First-principles data

## ordered InAs$_{0.5}$P$_{0.5}$ (P-4m2)
an independent-particle absorption spectrum (r2SCAN+rVV10, shifted to HSE06's gap) results
computed absorption onset relative to the band gap: 0.06 eV

## InSbS$_4$ (P2/m), gap: HSE06, wavelength: 589, thickness: 500
an independent-particle absorption spectrum (r2SCAN, shifted to HSE06's gap) results
computed absorption onset relative to the band gap: 0.65 eV
refractive index n (λ = 589 nm): 2.92
birefringence at a wavelength of 589 nm: 0.100

## GaCrTeO$_6$ (P4$_2$nm), gap: HSE06, wavelength: 589, thickness: 500
an independent-particle absorption spectrum (r2SCAN+U, shifted to HSE06's gap) results
computed absorption onset relative to the band gap: 0.70 eV
refractive index n (λ = 589 nm): 2.07
birefringence at a wavelength of 589 nm: 0.127

## perovskite CaSnO$_3$
an independent-particle absorption spectrum (r2SCAN, shifted to HSE06's gap) results
computed absorption onset relative to the band gap: 0.23 eV
birefringence at a wavelength of 589 nm: 0.011
refractive index n (λ = 589 nm): 1.95

## Nd4Ni3MnO12 (P-1), gap: HSE06, wavelength: 633, thickness: 200
an independent-particle absorption spectrum (r2SCAN+U, shifted to HSE06's gap) results
remark: 4f levels left out
computed absorption onset relative to the band gap: 0.25 eV
refractive index n (λ = 633 nm): 2.24
birefringence at a wavelength of 633 nm: 0.564

## hexagonal InGaO$_3$ (P6$_3$/mmc)
an independent-particle absorption spectrum (r2SCAN+rVV10, shifted to HSE06's gap) results
computed absorption onset relative to the band gap: 0.26 eV
birefringence at a wavelength of 589 nm: 0.016
refractive index n (λ = 589 nm): 1.98

## Cu3ZnV4O14 (P1), gap: HSE06, wavelength: 589, thickness: 500
an independent-particle absorption spectrum (r2SCAN+U, shifted to HSE06's gap) results
computed absorption onset relative to the band gap: 0.30 eV
refractive index n (λ = 589 nm): 2.13
birefringence at a wavelength of 589 nm: 0.207

## Ga$_4$Al$_2$O$_9$ (P-3c1)
an independent-particle absorption spectrum (r2SCAN, shifted to HSE06's gap) results
computed absorption onset relative to the band gap: 0.17 eV
birefringence at a wavelength of 589 nm: 0.025
refractive index n (λ = 589 nm): 1.87

## Mg$_8$V$_5$O$_{16}$ (P-1), gap: own, wavelength: 589, thickness: 50
r2SCAN+U results
computed absorption onset relative to the band gap: 0.05 eV
computed Kane parameter E$_p$ for the transition across the lowest direct bandgap: 0.00 eV
refractive index n (λ = 589 nm): 1.97
birefringence at a wavelength of 589 nm: 0.218

## AgMg$_2$AlTe$_4$ (I-42m)
an independent-particle absorption spectrum (r2SCAN+rVV10, shifted to HSE06's gap) results
computed absorption onset relative to the band gap: 0.11 eV
birefringence at a wavelength of 589 nm: 0.047
refractive index n (λ = 589 nm): 2.67

## In$_2$O$_3$ (Pbcn)
an independent-particle absorption spectrum (r2SCAN, shifted to HSE06's gap) results
computed absorption onset relative to the band gap: 0.50 eV
birefringence at a wavelength of 589 nm: 0.014
refractive index n (λ = 589 nm): 2.13
expt.: In2O3 (Ia-3): refractive index 2.093 (at 589.3 nm, minimum-deviation prism)

## ordered GaSb$_{0.5}$P$_{0.5}$ (P-4m2), gap: HSE06, wavelength: 589, thickness: 500
an independent-particle absorption spectrum (r2SCAN, shifted to HSE06's gap) results
computed absorption onset relative to the band gap: 0.19 eV
refractive index n (λ = 589 nm): 3.93
birefringence at a wavelength of 589 nm: 0.082

## KGa3 (I-4m2)
an independent-particle absorption spectrum (r2SCAN+rVV10, shifted to HSE06's gap) results
computed absorption onset relative to the band gap: 0.11 eV
birefringence at a wavelength of 589 nm: 1.904
refractive index n (λ = 589 nm): 5.09

## ordered Mg$_{0.5}$Zn$_{0.5}$O (Pna2$_1$)
an independent-particle absorption spectrum (r2SCAN, shifted to HSE06's gap) results
computed absorption onset relative to the band gap: 0.02 eV
birefringence at a wavelength of 589 nm: 0.012
refractive index n (λ = 589 nm): 1.80

## PaTaO5 (Pbcm)
an independent-particle absorption spectrum (r2SCAN, shifted to HSE06's gap) results
computed absorption onset relative to the band gap: 0.45 eV
birefringence at a wavelength of 589 nm: 0.112
refractive index n (λ = 589 nm): 2.13

## InGa2AlO6 (C2/c)
an independent-particle absorption spectrum (r2SCAN, shifted to HSE06's gap) results
computed absorption onset relative to the band gap: 0.15 eV
birefringence at a wavelength of 589 nm: 0.044
refractive index n (λ = 589 nm): 1.87

## Ag$_2$HgGeTeS$_3$ (Cm), gap: own, wavelength: 2000, thickness: 500
r²SCAN results
computed absorption onset relative to the band gap: 0.24 eV
computed Kane parameter E$_p$ for the transition across the lowest direct bandgap: 1.06 eV
refractive index n (λ = 2000 nm): 2.89
birefringence at a wavelength of 2000 nm: 0.133

## Cs$_3$AlO$_3$ (P2$_1$/c), gap: HSE06, wavelength: 589, thickness: 500
an independent-particle absorption spectrum (r2SCAN, shifted to HSE06's gap) results
computed absorption onset relative to the band gap: 0.46 eV
refractive index n (λ = 589 nm): 1.79
birefringence at a wavelength of 589 nm: 0.037

## ordered Mg$_{0.75}$Hg$_{0.25}$Te (P-43m)
an independent-particle absorption spectrum (r2SCAN, shifted to G0W0's gap) results
computed absorption onset relative to the band gap: 0.02 eV
birefringence at a wavelength of 589 nm: 0.000
refractive index n (λ = 589 nm): 2.60

## CoSeCl (C2/m), gap: G0W0, wavelength: 193, thickness: 500
an independent-particle absorption spectrum (r2SCAN+rVV10, shifted to G0W0's gap) results
computed absorption onset relative to the band gap: 0.11 eV
refractive index n (λ = 193 nm): 1.57
birefringence at a wavelength of 193 nm: 0.375

## TiGeO$_4$ (I4$_1$md)
an independent-particle absorption spectrum (r2SCAN, shifted to HSE06's gap) results
computed absorption onset relative to the band gap: 0.82 eV
birefringence at a wavelength of 589 nm: 0.141
refractive index n (λ = 589 nm): 2.28

## CaZr(BO$_3$)$_2$ (R-3)
an independent-particle absorption spectrum (r2SCAN, shifted to HSE06's gap) results
computed absorption onset relative to the band gap: 0.04 eV
birefringence at a wavelength of 589 nm: 0.072
refractive index n (λ = 589 nm): 1.79

## chalcopyrite MgGeAs$_2$
an independent-particle absorption spectrum (r2SCAN+rVV10, shifted to HSE06's gap) results
computed absorption onset relative to the band gap: 0.21 eV
birefringence at a wavelength of 589 nm: 0.162
refractive index n (λ = 589 nm): 3.87

## CuNpTe$_2$ (P2$_1$/c)
an independent-particle absorption spectrum (r2SCAN, shifted to HSE06's gap) results
computed absorption onset relative to the band gap: 0.08 eV
birefringence at a wavelength of 589 nm: 0.349
refractive index n (λ = 589 nm): 3.57

## chalcopyrite CuAlS$_2$
an independent-particle absorption spectrum (r2SCAN+rVV10, shifted to HSE06's gap) results
computed absorption onset relative to the band gap: 0.25 eV
birefringence at a wavelength of 589 nm: 0.018
refractive index n (λ = 589 nm): 2.48
expt.: refractive index 2.4 (chalcopyrite)

## Ba2In2O5 (Ima2), gap: G0W0, wavelength: 589, thickness: 500
an independent-particle absorption spectrum (r2SCAN, shifted to G0W0's gap) results
computed absorption onset relative to the band gap: 0.80 eV
refractive index n (λ = 589 nm): 2.01
birefringence at a wavelength of 589 nm: 0.086

## AgIn5Se8 (P-42m)
an independent-particle absorption spectrum (r2SCAN, shifted to HSE06's gap) results
computed absorption onset relative to the band gap: 0.13 eV
birefringence at a wavelength of 589 nm: 0.137
refractive index n (λ = 589 nm): 2.89

## Mg$_3$NiO$_4$ (Pm-3m)
r2SCAN+U results
computed absorption onset relative to the band gap: 0.40 eV
birefringence at a wavelength of 589 nm: 0.000
refractive index n (λ = 589 nm): 1.94

## Ga2GeTe (I-42d), gap: HSE06, wavelength: 589, thickness: 500
an independent-particle absorption spectrum (r2SCAN, shifted to HSE06's gap) results
computed absorption onset relative to the band gap: 0.10 eV
refractive index n (λ = 589 nm): 4.46
birefringence at a wavelength of 589 nm: 0.101

## Cd$_2$Zn$_2$TeSe$_3$ (C2)
an independent-particle absorption spectrum (r2SCAN, shifted to HSE06's gap) results
computed absorption onset relative to the band gap: 0.07 eV
birefringence at a wavelength of 589 nm: 0.023
refractive index n (λ = 589 nm): 2.82

## CuIn3Se5 (P1)
an independent-particle absorption spectrum (r2SCAN, shifted to HSE06's gap) results
computed absorption onset relative to the band gap: 0.08 eV
birefringence at a wavelength of 589 nm: 0.131
refractive index n (λ = 589 nm): 3.04

## zavaritskite (BiOF)
an independent-particle absorption spectrum (r2SCAN, shifted to HSE06's gap) results
computed absorption onset relative to the band gap: 0.65 eV
birefringence at a wavelength of 589 nm: 0.102
refractive index n (λ = 589 nm): 2.18
expt.: refractive index 2.213 (zavaritskite, at 589 nm)